Formula; Symmetry; System; measured; Theory; Remark; Result
monoclinic GdKS4Si; P21/m, No. 11; -; -; PBE+U; -; atomic volume 26 Å^3/atom
tetragonal Cr3MoO12 (chromium molybdenum oxide); I4mm, No. 107; -; -; PBEsol; -; "density 3.255 g/cm³; average nearest-neighbor distance ⟨dNN⟩ 1.688 angstrom; lattice parameter along the a axis 6.974 angstrom; c-axis lattice parameter 9.313 angstrom; average Cr-site bond length (5 nearest neighbors) 1.738 angstrom"
tetragonal ordered Sc0.8Al0.2N; I4/mmm, No. 139; -; -; PBEsol; -; "density 4.292 g/cm³; average nearest-neighbor distance ⟨dNN⟩ 2.136 angstrom; lattice parameter along the a axis 3.127 angstrom; c-axis lattice parameter 21.91 angstrom; average Al-site bond length (6 nearest neighbors) 2.163 angstrom"
cubic Pt; Fm-3m, No. 225; -; shear modulus = 61 GPa (fcc, commercial purity), Young's modulus = 169 GPa (resonance), C11 = 347 GPa (cubic, single crystal, 298 K), C12 = 250.7 GPa (single crystal, 300 K); PBE; -; "density of states at the Fermi level 2.083 states/eV per atom; ⟨vF⟩ 3.870 10⁵ m/s; VRH shear modulus G 55.03 GPa; E_Hill 153.8 GPa; elastic tensor component C11 309.0 GPa; elastic tensor component C12 221.0 GPa"
rhombohedral Li2BiNbO6 (lithium bismuth niobium oxide); R-3, No. 148; -; -; AM05; -; atomic volume 11 Å^3/atom
tetragonal Mn-Fe-Ni compound Mn3FeNi12; P4/mmm, No. 123; -; -; LDA; -; net spin moment 1.0 μ_B/atom
rhombohedral Cd7S5Se2; R3m, No. 160; -4.5% (0001) biaxial strain; -; Stillinger-Weber (force field); -; atomic volume 24 Å^3/atom
orthorhombic Fe-Co-Ni compound FeCoNi2; Cmmm, No. 65; using the FeCoPt2 cell parameters; -; LDA; -; net spin moment 1.5 μ_B/atom
hexagonal Cr5CuGe3 (chromium copper germanide); P63/mcm, No. 193; -; -; PBE; -; net spin moment 0.8 μ_B/atom
hexagonal TiCoSi (titanium cobalt silicide); P-62m, No. 189; -3.6% (11-20) biaxial strain; -; PBE; -; "DOS within ~0.2 eV of EF 0.854 states/eV per atom; mean in-plane normal stress in the tension-positive convention -13.42 GPa"
rhombohedral PdCo3Si4 (palladium cobalt silicide); R3, No. 146; -; -; MACE-MPA-0 (machine-learned potential); -; "elastic tensor component C44 84.62 GPa; Hill-averaged Poisson ratio 0.322; longitudinal sound speed in the polycrystalline material 6.947 km/s; vt (polycrystal) 3.558 km/s; θD^el 525.2 K"
trigonal MgCoO2 (magnesium cobalt oxide); P3m1, No. 156; -; -; vdW-DF-C09; -; largest local magnetic moment (spin contribution) 2.531 μ_B
monoclinic MgSn5O6 (magnesium tin oxide); Cm, No. 8; under uniaxial strain of +0.8% in the [010] direction; -; CHGNet 0.3.0 (machine-learned potential); -; atomic volume 20 Å^3/atom
PtZrTiS6 (platinum zirconium titanium sulfide); -; 2D sheet, both in-plane lattice constants changed by +3%; -; PET-OMat-S (machine-learned potential); -; "E_strain 13.84 meV atom⁻¹; mean in-plane 2D stress (positive = tensile) 1.991 N/m"
tetragonal BaCa2Sn3O9 (barium calcium tin oxide); P4/mmm, No. 123; -; -; MACE-MPA-0 (machine-learned potential); -; frequency of the lowest Γ-point optical mode (negative values denote imaginary frequencies) -135.1 cm-1
rhombohedral C3Ge2Si5; R3m, No. 160; +2% (0001) biaxial strain; -; PBE; -; "lattice parameter along the a axis 3.353 angstrom; c-axis lattice parameter 43.93 angstrom; density 3.748 g/cm³; average nearest-neighbor distance ⟨dNN⟩ 2.006 angstrom; shortest bond length from C to its first coordination sphere 1.897 angstrom; distance from carbon to the furthest atom in its first coordination sphere 2.015 angstrom"
Cu3Al5; Pmm2; -2.25% uniaxial strain along [001], other dimensions held; -; PBE; -; "average nearest-neighbor distance ⟨dNN⟩ 2.608 angstrom; shortest bond length from Cu to its first coordination sphere 2.578 angstrom; distance from copper to the furthest atom in its first coordination sphere 2.842 angstrom"
trigonal GeSn2Te3; P-3m1, No. 164; -; -; PBE; -; atomic volume 31 Å^3/atom
rhombohedral ordered In0.75Ga0.25P0.75As0.25; R3m, No. 160; -; -; PBE; -; atomic volume 26 Å^3/atom
cubic PbHfO3; Pm-3m; -; -; PBEsol; -; "density 10.39 g/cm³; average nearest-neighbor distance ⟨dNN⟩ 2.224 angstrom; lattice parameter along the a axis 4.107 angstrom; average Hf-site bond length (6 nearest neighbors) 2.054 angstrom"
orthorhombic Ta3VSe10 (tantalum vanadium selenide); Amm2, No. 38; -; -; PBE+U; doubtful; electron effective mass 1.41 m₀
full-Heusler Mn2SiV; -; -; -; PBEsol; -; atomic volume 11 Å^3/atom
trigonal MgSnN2 (magnesium tin nitride); P3m1, No. 156; -; -; PET-OMat-S+D3(BJ) (machine-learned potential); -; heat of formation -0.4 eV atom⁻¹
rhombohedral ordered CdS0.4Se0.2Te0.4; R3m, No. 160; under uniaxial strain of -2.25% in the [0001] direction, other dimensions fixed; -; Stillinger-Weber (force field); -; "E_strain 4.487 meV atom⁻¹; σ (uniaxial, tension positive) -2.238 GPa"